Formula; Space group; Method; Average volume per atom [Å³/atom]; lab value
Ti3V3Ga2; Pmm2; r2SCAN; 15.2; -
La3Rh2Ga3; P-62m; r2SCAN; 24.8; -
Ca2CuRhO6; P21/c; r2SCAN; 11.1; -
TlIn2F7; Cmmm; r2SCAN; 15.3; -
Ba7Sb4O; C2/m; r²SCAN+rVV10; 42.0; -
AgCuF5; P-1; r²SCAN+U; 13.6; -
Ti4Mn3Au; P4/mmm; r2SCAN; 14.5; -
Pd3Cu2In2; C2/m; r2SCAN; 15.4; -
Ta6Co16Si7 G phase; -; r2SCAN; 11.9; -
Na2Zn3SnP4; Cm; r2SCAN; 20.6; -
ZrMnNi; Imma; r2SCAN; 15.2; -
Sr5In4Sn; P4/mmm; r2SCAN; 33.4; -
AgCrSe2; P63/mmc; r2SCAN; 22.8; AgCrSe2 (R3m): volume 20.66 Å³/atom (4 K, diffraction)
Sr2Cu2CoAlO7; Ima2; r²SCAN+U; 12.2; -
RbK3Os2O6; P-3; r2SCAN; 22.3; -
Nb2VTe4; C2/m; r2SCAN; 24.4; -
Mn2Pd2Pt; Immm; r2SCAN; 14.8; -
CaIrSn; Pnma; r2SCAN; 21.7; -
In4Sn3; P2_1/m; r2SCAN; 27.2; -
Sr2Ca3Sn4; P2_1/c; r2SCAN; 32.8; -
CaMg14Cu; Amm2; r2SCAN; 22.7; -
Mg6Pt5Zn; P2/m; r2SCAN; 15.7; -
La3PtN; Pnma; r2SCAN; 24.8; -
Pd7Sn3; C2/m; r2SCAN; 16.5; -